Computed values

## WHfC (11-20) surface (space group P3m1, No. 156), film thickness 4.6 Å
PW91 results
calculated band gap: 0.00 eV

## LaIrP (space group I41md)
DFT-PBE results
calculated band gap: 0.00 eV
measured: band gap = 0 eV (a metal, no gap)

## Sn4CuAu3 (space group C2/m, No. 12)
revPBE+D3(BJ) results
calculated band gap: 0.00 eV

## hexagonal FeGe (10-10) surface, film thickness 5.7 Å
DFT (LDA) results
calculated band gap: 0.00 eV
measured: bulk FeGe (hexagonal kagome (CoSn type), P6/mmm): band gap = 0 eV (metallic, no gap)